Calculated properties

- (001)-oriented rocksalt yttrium nitride surface, slab thickness = 7.4 Å: DFT (PBEsol) theoretical band gap 0.27 eV [expt.: bulk YN (Fm-3m): band gap = 1.5 eV]
- monoclinic GaAlO3 in C2/m, (001) surface, 22.2 Å film: DFT (PBEsol) theoretical band gap 1.94 eV [expt.: GaAlO3 (alloy, R-3c): band gap = 6.45 eV (film, XPS energy-loss onset)]
- Li3AgCl3Br in I4mm, (100) surface, 10.3 Å film: DFT (PBEsol) theoretical band gap 2.79 eV
- ZrTiGe2O8 in Immm: PBE0+D3(BJ) theoretical band gap 3.87 eV